We ran DFT (LDA) on hexagonal GaS and found that its elastic constant C33 is 36.8 GPa, its elastic constant C44 is 9.8 GPa and its elastic constant C66 is 45.2 GPa. Experiment gives it a C33 of 36.4 GPa (β, neutron scattering), a C44 of 8 GPa (295 K, ultrasound) and a C66 of 44.3 GPa (Brillouin scattering by Polian et al.).
We ran HSE06+D3 on matlockite-type SrClF (P4/nmm) and found that its elastic constant C33 is 82.7 GPa, its elastic constant C44 is 30.4 GPa and its elastic constant C66 is 33.7 GPa. In experiments on it, the C33 is 76.8 GPa (ultrasonic and Brillouin scattering), the C44 is 28.7 GPa (ultrasonic and Brillouin scattering) and the C66 is 31.5 GPa (ultrasonic and Brillouin scattering).
We ran BLYP on B1 YbTe and found that its elastic constant C33 is 78.3 GPa, its elastic constant C44 is 19.6 GPa and its elastic constant C66 is 19.6 GPa.
When elpasolite Cs2AgBiBr6 is calculated with vdW-DF3-opt2, the elastic constant C33 is 47.2 GPa, the elastic constant C44 is 7.6 GPa and the elastic constant C66 is 7.6 GPa. Experimentally, Cs2AgBiBr6 (Fm-3m) has a C44 of 8.56 GPa (single crystal, inelastic X-ray scattering).
We ran rVV10 on wulfenite (PbMoO4) (#88) and found that its elastic constant C33 is 96.3 GPa, its elastic constant C44 is 27.2 GPa and its elastic constant C66 is 40.5 GPa. As measured, PbMoO4 (I41/a) has a C33 of 92 GPa (wulfenite, 298 K), a C44 of 26.7 GPa (experiment of Coquin 1971) and a C66 of 33.7 GPa (single crystal).
When huanzalaite (MgWO4) is calculated with PBE+D3, the elastic constant C33 is 279 GPa, the elastic constant C44 is 72.7 GPa and the elastic constant C66 is 41.7 GPa.
We ran MS2 on NaCl-type YbSe and found that its elastic constant C33 is 160 GPa, its elastic constant C44 is 29.5 GPa and its elastic constant C66 is 29.5 GPa.
When BaSO4 (Pnma) is calculated with r²SCAN+rVV10, the elastic constant C33 is 119 GPa, the elastic constant C44 is 8.6 GPa and the elastic constant C66 is 29.5 GPa.
When orthorhombic K2SO4 is calculated with vdW-DF3-opt2, the elastic constant C33 is 63.8 GPa, the elastic constant C44 is 14.0 GPa and the elastic constant C66 is 21.7 GPa.
We ran AM05 on orthorhombic Cr3C2 and found that its elastic constant C33 is 548 GPa, its elastic constant C44 is 258 GPa and its elastic constant C66 is 269 GPa.
When rhombohedral V2O3 is calculated with HSEsol, the elastic constant C33 is 373 GPa, the elastic constant C44 is 107 GPa and the elastic constant C66 is 102 GPa. As measured, it has a C33 of 332 GPa (trigonal, single crystal, 293 K, ultrasonic) and a C44 of 80 GPa (high-temperature metallic phase, 273 K).
When cubic Hf3N4 (#220) is calculated with revTPSS, the elastic constant C33 is 473 GPa, the elastic constant C44 is 152 GPa and the elastic constant C66 is 152 GPa.
We ran vdW-DF-cx on Co3Al2Si3O12 (Ia-3d) and found that its elastic constant C33 is 300 GPa, its elastic constant C44 is 85.4 GPa and its elastic constant C66 is 85.4 GPa.
We ran PBE+D3 on Nb (Im-3m) and found that its elastic constant C33 is 265 GPa, its elastic constant C44 is 17.9 GPa and its elastic constant C66 is 17.9 GPa. In experiments on it, the C44 is 28.2 GPa (bcc, single crystal, 298 K).
We ran revTPSS on cubic V3Si and found that its elastic constant C33 is 268 GPa, its elastic constant C44 is 72.7 GPa and its elastic constant C66 is 72.7 GPa. Experimentally, it has a C44 of 77.1 GPa (single crystal, 77 K, ultrasonic).
We ran DFT-PBEsol on hP12-WB2 (P63/mmc) and found that its elastic constant C33 is 719 GPa, its elastic constant C44 is 241 GPa and its elastic constant C66 is 230 GPa.